DFT results

| Formula | Space group | Case | Theory | Remark | Result | experiment |
|---|---|---|---|---|---|---|
| TaCu2Al5 | I4/mmm | - | r²SCAN+rVV10 | - | average DOS within approximately ±0.2 eV of the Fermi level 0.351 states/eV per atom | - |
| PtCo4Ni3 | Pmm2 | -1% biaxial strain parallel to (010) | hybrid DFT (HSE06) | doubtful: the cells may be in different spin or electronic states, so their differences needn't come from the stated change | average DOS within approximately ±0.2 eV of the Fermi level 0.338 states/eV per atom; electron spin polarization in an energy window around EF -33.48 %; maximum atom-resolved spin moment 2.238 Bohr magnetons | - |
| NpFe2Si2 | I4/mmm | +3% biaxial strain parallel to (001) | LDA (VWN) | - | average DOS within approximately ±0.2 eV of the Fermi level 2.320 states/eV per atom; electron spin polarization in an energy window around EF 73.78 %; maximum atom-resolved spin moment 3.082 Bohr magnetons | - |
| CsCl-type LaIn | Pm-3m | - | hybrid DFT (HSE06) | - | average DOS within approximately ±0.2 eV of the Fermi level 0.354 states/eV per atom; avg. Fermi velocity vF 4.543 10⁵ m/s | - |
| CuBeSe2 | I-42d | under uniaxial strain of -1% in the [110] direction | DFT-PBEsol | - | average DOS within approximately ±0.2 eV of the Fermi level 0.658 states/eV per atom; strain energy 0.431 meV atom⁻¹; longitudinal stress in uniaxial tension (+) or compression (−) -0.654 GPa | - |
| Ni2CoGe | F-43m | - | TASK | - | average DOS within approximately ±0.2 eV of the Fermi level 0.991 states/eV per atom; avg. Fermi velocity vF 2.209 10⁵ m/s | - |
| HfPd2In | P4/mmm | -0.8% biaxial strain parallel to (001) | WC | - | average DOS within approximately ±0.2 eV of the Fermi level 0.508 states/eV per atom; avg. Fermi velocity vF 4.238 10⁵ m/s | - |
| Nb2Mo2AgCu3 | P4mm | - | revTPSS | - | average DOS within approximately ±0.2 eV of the Fermi level 0.793 states/eV per atom | - |
| WZrS4 | Cmm2 | - | HSE06+D3(BJ) | - | average DOS within approximately ±0.2 eV of the Fermi level 0.235 states/eV per atom | - |
| Hf2NbS3Te3 | P3m1 | - | HSE12 | - | average DOS within approximately ±0.2 eV of the Fermi level 0.310 states/eV per atom | - |
| CaSn2Bi2 | R-3m | -2% biaxial strain parallel to (10-10) | DFT-PBEsol | - | average DOS within approximately ±0.2 eV of the Fermi level 0.093 states/eV per atom; strain energy 5.016 meV atom⁻¹; average in-plane stress (tensile positive) -1.326 GPa | - |
| CO2 | Fm-3m | - | DFT (r2SCAN) | - | average DOS within approximately ±0.2 eV of the Fermi level 0.640 states/eV per atom; avg. Fermi velocity vF 4.095 10⁵ m/s; relative energy vs. the Cc polymorph 3315 meV atom⁻¹ | - |
| Ta2PdSi2 | P4/mbm | - | DFT-PBEsol | - | average DOS within approximately ±0.2 eV of the Fermi level 0.496 states/eV per atom | - |
| ScRuZn5 | P4/mmm | on the lattice of ScRuAl5 | PBEsol+SOC | - | average DOS within approximately ±0.2 eV of the Fermi level 0.679 states/eV per atom | - |
| Ta2Ir | I4/mmm | - | DFT (LDA) | - | average DOS within approximately ±0.2 eV of the Fermi level 0.978 states/eV per atom; avg. Fermi velocity vF 3.607 10⁵ m/s | - |
| Mn3Cu2Ag3 | Immm | - | DFT (r2SCAN) | - | average DOS within approximately ±0.2 eV of the Fermi level 0.445 states/eV per atom; electron spin polarization in an energy window around EF -35.49 %; maximum atom-resolved spin moment 4.133 Bohr magnetons | - |
| Co7Pd | P-6m2 | +1% biaxial strain parallel to (10-10) | DFT (LDA) | - | average DOS within approximately ±0.2 eV of the Fermi level 0.880 states/eV per atom; electron spin polarization in an energy window around EF -62.80 %; maximum atom-resolved spin moment 1.623 Bohr magnetons | - |
| Ti4N | Cmce | on the lattice of Zr4N | GAM | - | average DOS within approximately ±0.2 eV of the Fermi level 0.883 states/eV per atom | - |
| Ti3Mo | Imma | - | rVV10 | doubtful: the average over energy may be far from the value at the Fermi level itself, and can even change the other way | average DOS within approximately ±0.2 eV of the Fermi level 1.255 states/eV per atom | - |
| L10 FePt | P4/mmm | at 4 GPa | hybrid DFT (HSE06) | - | average DOS within approximately ±0.2 eV of the Fermi level 0.350 states/eV per atom; electron spin polarization in an energy window around EF -42.65 %; maximum atom-resolved spin moment 3.352 Bohr magnetons | FePt (P4/mmm): ordered moment = 2.8 μB (for Fe, by neutron diffraction, on a bulk sample) |
| CdHgSe2 | P4/mmm | - | LDA (VWN) | - | average DOS within approximately ±0.2 eV of the Fermi level 0.366 states/eV per atom; avg. Fermi velocity vF 6.001 10⁵ m/s | - |
| MnNb4 | C2/m | - | GAM | - | average DOS within approximately ±0.2 eV of the Fermi level 0.930 states/eV per atom | - |
| Co2Ag3Al3 | P4/mmm | under 2.5 GPa | HSEsol | - | average DOS within approximately ±0.2 eV of the Fermi level 0.251 states/eV per atom; electron spin polarization in an energy window around EF -12.81 %; maximum atom-resolved spin moment 1.527 Bohr magnetons | - |
| L11 PtCu | R-3m | -0.8% biaxial strain parallel to (10-10) | OFR2 | - | average DOS within approximately ±0.2 eV of the Fermi level 0.435 states/eV per atom; avg. Fermi velocity vF 7.242 10⁵ m/s; strain energy 2.036 meV atom⁻¹; average in-plane stress (tensile positive) -3.042 GPa | - |